First-principles data

crystal & space group & system & functional & result & experiment \\
\hline
2H-SiGe & - & under 2 GPa & DFT (PBEsol) & mean atomic volume 20.7 Å^3/atom & - \\
Mg$_3$ZnTe$_4$ & Cmmm, #65 & - & DFT (r2SCAN) & formation energy -0.77 eV atom⁻¹ & - \\
ZrAs (zirconium monoarsenide) & P6$_3$/mmc, #194 & hexagonal wurtzite as starting point & DFT (r2SCAN) & electronic DOS in a window of about ±0.2 eV centered on the Fermi energy 0.678 states/eV per atom; mean Fermi velocity ⟨v$_F$⟩ 4.538 10⁵ m/s & - \\
SnSi$_3$O$_8$ & R3m, #160 & under 2.5 GPa & HSE06@PBE & calculated minimum direct energy gap 5.275 eV & - \\
27R-silicon carbide & - & under uniaxial strain of -1% in the [1$\bar{1}$00] direction & GFN1-xTB (tight binding) & directionally averaged hole effective mass (harmonic mean) 1.067 m0 & unstrained SiC (α, P63mc): hole mass 1 m_e (weighted average) \\
Ge$_2$Bi$_2$Te$_5$ & Cm, #8 & - & DFT-LDA & formation energy -0.09 eV atom⁻¹ & Ge2Bi2Te5 (P-3m1): formation enthalpy -210 kJ/mol (powder, 298 K, EMF of concentration cells) \\
Sn$_2$BiTaO$_6$ & I4/m, #87 & - & LAK & conduction-band effective mass 0.39 m0 & - \\
Cu$_2$AuIn$_2$ & P3m1, #156 & - & DFT (PBEsol) & D$_{calc}$ 10.57 g cm⁻³; average nearest-neighbour interatomic distance 2.584 angstrom; length of lattice vector a 4.364 angstrom; c 5.275 angstrom; Cu-site bond length averaged over the 11 nearest neighbours 2.750 angstrom & - \\
Hf2Nb2VC5 & R3m & at 1.5 GPa & SCAN & electronic DOS in a window of about ±0.2 eV centered on the Fermi energy 0.318 states/eV per atom & - \\
Ca$_3$Y$_3$Sn$_2$ & Pmmm, #47 & - & DFT (PBE) & minimum optical phonon frequency ω$_{min}$ at the Γ point (imaginary modes negative) 65.77 cm⁻¹ & - \\
GaAlP$_2$ & R3m, #160 & ordered R3m structure with 25% unlike-atom pairs & DFT (PBE) & length of lattice vector a 3.893 angstrom; c 76.26 angstrom; D$_{calc}$ 3.158 g cm⁻³; average nearest-neighbour interatomic distance 2.382 angstrom & - \\
ScMn$_4$Al$_8$ & I4/mmm, #139 & under uniaxial strain of +1% in the [100] direction & DFT (PBEsol) & electronic DOS in a window of about ±0.4 eV centered on the Fermi energy 0.658 states/eV per atom; energy relative to the unstrained structure 1.115 meV/atom; tension-positive uniaxial stress 2.696 GPa & - \\